First-principles data

According to PET-OMat-S (machine-learned potential), ScCuGe in P63/mmc has an elastic constant C44 of 64.60 GPa, a Poisson's ratio (Hill average) of 0.228, a longitudinal speed of sound in a polycrystal of 5.492 km/s, a transverse speed of sound in a polycrystal of 3.259 km/s and an elastic Debye temperature of 420.9 K. At the MACE-MPA-0 (machine-learned potential) level, Nb₈Te₃ in R-3m (remark: doubtful: it includes the strain energy of another functional's geometry) shows an energy of formation of 0.12 eV/atom. At the r2SCAN level, WRuIr2O8 in Cmm2 (+1% uniaxial strain along [100]) shows a longest distance from Ru to its first shell of neighbours of 2.037 Å. At the r2SCAN level, Mn3Co4Al in Cmmm (+0.75% biaxial strain in the (001) plane) shows a density of states within about 0.2 eV of the Fermi level of 0.583 states/eV per atom, a spin polarisation near the Fermi level of 72.39 % and a largest spin moment on one atom of 2.979 μB. According to PBEsol, ZnNiY₂ in P4/mmm has a density of states within about 0.2 eV of the Fermi level of 0.610 states/eV per atom, a mean Fermi velocity of 4.318 10⁵ m/s, a shear modulus (Hill average) of 36.33 GPa, a Young's modulus (Hill average) of 94.37 GPa, an elastic constant C11 of 132.0 GPa and an elastic constant C12 of 53.08 GPa. According to optPBE-vdW, CoCuAs in F-43m has an energy of formation of 0.10 eV/atom. At the HSE06 level, Ca3Hf2S7 in I4/mmm (on the lattice of Ca3Hf2Se7) shows a calculated band gap of 1.39 eV. At the MS1 level, Al₃NAs₂ in P3m1 (remark: doubtful: it includes the strain energy of another functional's geometry) shows an energy of formation of -0.49 eV/atom. According to SevenNet-0 (machine-learned potential), FeMn₃Ti₄ in I4/mmm (ε_[001] = +0.8%, uniaxial) has a volume of 13.3 Å³/atom. At the HSE06+D3 level, ordered ScSbSe₁.₅Te₁.₅ in Pm (at 2 GPa) shows a calculated smallest direct gap of 0.682 eV. At the r2SCAN level, InCsS₂ in R-3m shows an energy of formation of -1.07 eV/atom. According to LDA, a freestanding sheet of ordered In₀.₅Ga₀.₅S₀.₅Se₀.₅ has an electron affinity of 4.01 eV. According to PET-OMat-S (machine-learned potential), AlTa₂HfC₃ in R3m (remark: without LO-TO splitting) has a top optical phonon of 648 cm-1. According to PBEsol, La4Ti3O12 in R-3 has a volume of 12.1 Å³/atom. When La4Ti3O12 (R-3) is measured, the volume is 12.33 Å³/atom (diffraction). At the MACE-MPA-0 (machine-learned potential) level, Si₇Ge₂Sn₅ in R3m (at 3 GPa) shows a volume of 24.8 Å³/atom. At the r2SCAN level, Ru₂MnY₂ in Immm shows a density of states within about 0.2 eV of the Fermi level of 0.603 states/eV per atom, a spin polarisation near the Fermi level of 17.26 %, a shear modulus (Hill average) of 36.54 GPa, a Young's modulus (Hill average) of 97.94 GPa, a largest spin moment on one atom of 3.924 μB and a Poisson's ratio (Hill average) of 0.340. At the r2SCAN+D4 level, HgCdMgTe₃ in C222₁ (remark: doubtful: it includes the strain energy of another functional's geometry) shows an energy of formation of -0.58 eV/atom. According to LDA (VWN), PbClI in Pnma has a mean electron mass of 0.36 m_e. At the v2-sregTM level, PtTi₅ in Cmmm shows a density of states within about 0.2 eV of the Fermi level of 1.246 states/eV per atom. According to LDA, Mn6ZnSnN2 in P4/mmm has a density of states within about 0.2 eV of the Fermi level of 0.813 states/eV per atom, a spin polarisation near the Fermi level of -16.18 % and a largest spin moment on one atom of 0.827 μB. According to PBEsol, Co₃RhC in Pm-3m has a bulk modulus of 209 GPa. At the revTPSS level, VZrS2Se2 in P-3m1 shows a largest spin moment on one atom of 1.186 μB. At the AK13 level, Cr₂BaO₅ in Pmmn (ε_[001] = +3%, uniaxial) shows a largest spin moment on one atom of 2.003 μB. At the SevenNet-0 (machine-learned potential) level, Rh₃Co₈ in C2/m shows a bulk modulus of 204 GPa. At the RPA@r2SCAN level, AlNi₄Nb in F-43m shows an energy of formation of -0.28 eV/atom. According to SevenNet-0 (machine-learned potential), Lu₃PBi₂ in P-3m1 has an energy of formation of -1.04 eV/atom. At the PBEsol level, TaYN₂O in P4mm (at 5 GPa) shows a hole mass (harmonic mean over directions) of 0.399 m_e. According to PBEsol, ordered PbHgSe₀.₅Te₁.₅ in P-4m2 (remark: doubtful: two programs disagree under PBEsol) has a mean electron mass of 0.32 m_e. According to PBEsol, FeMn₃Nb₄ in Pmmm ((010) biaxial strain, ε = -1.6%) has a longest distance from Mn to its first shell of neighbours of 2.638 Å and a strain normal to the (010) plane of 1.728 %. According to SG4, ordered Ca₃Sn₀.₅Si₀.₅O in P4/mmm has a bulk modulus of 62 GPa. According to SG4, Ru₃WZr₂Si₃ in Amm2 ((001) biaxial strain, ε = +1.5%) has a density of states within about 0.2 eV of the Fermi level of 0.602 states/eV per atom, an energy relative to the unstrained cell of 7.507 meV/atom and a mean in-plane stress, positive in tension of 5.165 GPa. According to HSE06, SnCdGePAs in P1 (remark: without LO-TO splitting) has a top optical phonon of 334 cm-1.